Calculated properties

[GFN1-xTB (tight binding)] MgTi2O4 [Fd-3m], +2% biaxial strain in the (110) plane: volume = 9 Å³ per atom
[MS-PBEl] CdAg3 [P-6m2, hexagonal]: volume = 18 Å³ per atom
[PET-OMAD-S (machine-learned potential)] SrPb5S6 [C2/m, monoclinic], at 1.5 GPa: volume = 25 Å³ per atom
[OFR2] Zr2PdPt3Al2 [P3m1]: volume = 17 Å³ per atom
[optB88-vdW] CdHgZn4Se2Te4 [P2, monoclinic]: volume = 27 Å³ per atom
[BEEF-vdW] ordered InP0.25As0.75 [C2/m, monoclinic]: volume = 24 Å³ per atom
[r2SCAN] B1 lead selenide, -2.4% biaxial strain in the (110) plane: volume = 29 Å³ per atom [expt.: unstrained PbSe (Fm-3m): volume 28.45 Å³/atom (120 K, diffraction)]
[MACE-MPA-0 (machine-learned potential)] Ba2MnTeO6 [Fm-3m, cubic], -0.75% biaxial strain in the (001) plane (remark: not the ground state): volume = 14 Å³ per atom [expt.: unstrained Ba2MnTeO6 (Fm-3m): volume 13.84 Å³/atom (100 K, diffraction)]
[HSE06] AlMo5 [Cmmm]: volume = 15 Å³ per atom
[r2SCAN+SOC] Zr2MoAu [P4/mmm, tetragonal]: volume = 19 Å³ per atom
[PET-OMat-S (machine-learned potential)] MoRh3Ga2 [P4/mmm, tetragonal]: volume = 14 Å³ per atom
[r2SCAN] Ga2AlAsS3 [Cm, monoclinic]: volume = 23 Å³ per atom
[PET-OMAD-S (machine-learned potential)] Ag2B2TeS2Se [C2, monoclinic], +2.4% biaxial strain in the (001) plane: volume = 18 Å³ per atom
[BLYP] YRh2NiB [P4/mmm, tetragonal]: volume = 15 Å³ per atom
[LDA] CsCl-type iron monosilicide: volume = 10 Å³ per atom
[EAM (force field)] TiAl3-type TaPt3: volume = 16 Å³ per atom [expt.: TaPt3 (Pmmn): volume 15.39 Å³/atom (diffraction)]
[Stillinger-Weber (force field)] ZnCd4S2Se3 [R3m], -2% biaxial strain in the (0001) plane: volume = 25 Å³ per atom
[r2SCAN] ScZrN2 [P4/mmm, tetragonal], -1% uniaxial strain along [110]: volume = 12 Å³ per atom
[PBEsol] ScPd2Zn3 [P6/mmm]: volume = 16 Å³ per atom
[HSE06] ordered PbSe0.5Te0.5 [R3m, rhombohedral]: volume = 42 Å³ per atom
[HISS] Zr2Ni2Sn [Cmmm, orthorhombic], +1.5% biaxial strain in the (010) plane: volume = 18 Å³ per atom [expt.: unstrained Zr2Ni2Sn (P4/mbm): volume 17.05 Å³/atom (diffraction)]
[HSE06] ordered In0.2Al0.8P [R3m, rhombohedral]: volume = 21 Å³ per atom
[r2SCAN] niobium diphosphide [P6/mmm, hexagonal]: volume = 15 Å³ per atom
[PBEsol] ZrAu [P4/nmm, tetragonal]: volume = 19 Å³ per atom